Calculated properties

[MACE-MPA-0 (machine-learned potential)] ScGaAl2O6 (Cm): V/N = 11 A^3/atom
[PET-OMat-S (machine-learned potential)] TiSiC2 (P3m1): V/N = 12 A^3/atom
[MACE-MPA-0 (machine-learned potential)] AlIn2GaO6 (R3): V/N = 11 A^3/atom
[GGA-PBEsol] Li2BiNbO6 (R3), +0.5% uniaxial strain parallel to [0001]: V/N = 11 A^3/atom
[MACE-MPA-0 (machine-learned potential)] RbGaTe2 (P63/mmc): V/N = 33 A^3/atom
[GGA-PBEsol] CdZn4S4Se (R3m), +0.75% biaxial strain in the (0001) plane: V/N = 21 A^3/atom
[r²SCAN] rock-salt SnSb (Fm-3m): V/N = 29 A^3/atom [expt.: volume 28.79 Å³/atom (diffraction)]
[Vashishta (force field)] SiO2 (C2221): V/N = 14 A^3/atom [expt.: volume 15.08 Å³/atom (diffraction)]
[r²SCAN] W3MoO12 (I4mm), +1.6% uniaxial strain parallel to [001]: V/N = 14 A^3/atom
[GGA-PBEsol] InGaAsSb (R3m), (10-10) biaxial strain, ε = +2%: V/N = 29 A^3/atom
[GGA-PBEsol] Hf3Ti2Ga3 (P63/mcm): V/N = 18 A^3/atom
[PET-OMat-S (machine-learned potential)] K3RbSeTe4 (Imm2): V/N = 44 A^3/atom
[PET-OMAD-S (machine-learned potential)] 4H-SiC (P63mc), (0001) biaxial strain, ε = -3.6%: V/N = 10 A^3/atom [expt.: unstrained SiC (R3m): volume 10.35 Å³/atom (diffraction)]
[PET-OMat-S (machine-learned potential)] TaRuRhAl (P4mm): V/N = 15 A^3/atom
[Stillinger-Weber (force field)] Zn7SSe6 (Imm2), -1.2% uniaxial strain parallel to [100]: V/N = 22 A^3/atom
[SevenNet-0 (machine-learned potential)] In2Cd3SnO8 (Cm): V/N = 15 A^3/atom
[SevenNet-l3i5 (machine-learned potential)] Ga4AlSbAs4 (I-4m2): V/N = 25 A^3/atom
[GGA-PBEsol] stannite Cu2HgGeS4 (I-42m), -2% biaxial strain in the (001) plane: V/N = 19 A^3/atom [expt.: unstrained Cu2HgGeS4 (I-42m): volume 19.84 Å³/atom (diffraction)]
[GGA-PBEsol] Pb2ZrTiO6 (P4/mmm): V/N = 13 A^3/atom
[GGA-PBEsol] TiMo2SnTe8 (C2/m): V/N = 28 A^3/atom
[SevenNet-l3i5 (machine-learned potential)] Cu2O (Cmcm): V/N = 13 A^3/atom [expt.: Cu2O (Pn-3m): volume 12.97 Å³/atom (diffraction)]
[SevenNet-0 (machine-learned potential)] Zr2NC (R-3m): V/N = 13 A^3/atom
[GGA-PBEsol] TlGaTi2S6 (Pmm2) (remark: doubtful): V/N = 23 A^3/atom
[GGA-PBEsol] γ-In2Se3: V/N = 29 A^3/atom [expt.: volume 28.22 Å³/atom (diffraction)]